Computed values

Task: estimate the HSE06 result for LuBiO4 (P21/c, #14).
Answer: a-axis length 7.704 Å, unit-cell edge length b 5.377 Å, unit cell dimension c 7.662 Å, mass per unit volume 9.448 g/cc, mean nearest-neighbour distance 2.085 Å and β angle of the conventional unit cell 97.19 deg

Q: What does r²SCAN give for In3GeBi (P21/m, #11)?
A: The heat of formation is 0.10 eV atom⁻¹.

Q: What does r²SCAN give for Zn3Pb5Se4Te4 (Cm)?
A: The mass per unit volume is 6.131 g/cc, the mean nearest-neighbour distance is 2.642 Å, the a-axis length is 19.68 Å, the unit-cell edge length b is 8.532 Å, the unit cell dimension c is 6.657 Å and the β angle of the conventional unit cell is 94.28 deg.

Q: What does r²SCAN give for LiIrGe2O6 (R3, #146)?
A: The G_VRH is 87.59 GPa, the Hill Young's modulus E_H is 226.8 GPa, the C11 is 339.6 GPa, the C12 is 130.4 GPa and the C13 is 113.9 GPa.

Q: What does r2SCAN+D3(BJ) give for InSbO2 (R-3m, #166)?
A: The volume is 15.9 Å³ per atom.

Q: What does OFR2 give for LaCrC2 (Amm2, #38) (at 2 GPa)?
A: The volume is 14.2 Å³ per atom.

Q: What does TPSS give for NiSnCl6 (R-3, #148)?
A: The calculated E_gap is 1.36 eV.

Q: What does LDA give for wurtzite MnTe (P63mc, #186) ((10-10) in-plane biaxial strain of -1%) (remark: not the ground state)?
A: The calculated E_gap is 0.00 eV.
Experimentally, MnTe (P63mc) has a band gap of 2.5 eV (film, 100 nm, Tauc plot from transmittance and reflectance).

Q: What does r²SCAN give for Ag4TeO4S (P213, #198)?
A: The average electron effective mass is 0.34 m_e.

Q: What does PBE0-1/3 give for C16H8Se3 (P212121, #19)?
A: The calculated E_gap is 4.55 eV.

Task: estimate the HLE17 result for Ag2CuAl4 (R-3m, #166).
Answer: DOS within ~0.2 eV of E_F 0.306 states/eV per atom

Task: estimate the TASK result for CsICl6 (R-3, #148).
Answer: onset energy of strong light absorption (abs. coeff. 10/μm) 3.179 eV, power reflection coefficient at 589 nm 13.17 %, real part of the complex refractive index at 589 nm 2.139, imaginary part of the refractive index at 589 nm 0.000, real part of the complex refractive index at 193 nm 0.000 and imaginary part of the refractive index at 193 nm 1.120

Task: estimate the rVV10 result for InSbTe3 (P3m1, #156).
Answer: heat of formation -0.17 eV atom⁻¹

Task: estimate the PET-OMAD-S (machine-learned potential) result for In4PAsSb2 (C2).
Answer: energy relative to the I-42m ordering -14.71 meV per atom

Task: estimate the SevenNet-l3i5 (machine-learned potential) result for Ta2IrO6 (P-3m1, #164) (with the lattice vectors of Ru2IrO6).
Answer: C44 118.8 GPa, ν_H 0.401, polycrystalline P-wave velocity 6.037 km s⁻¹, S-wave velocity of the polycrystalline material 2.452 km s⁻¹ and Debye temperature from elastic constants 388.3 K

Task: estimate the LAK result for Mg4ZnS5 (R3m) (+0.75% uniaxial strain along [11-20]).
Answer: calculated direct band gap 3.659 eV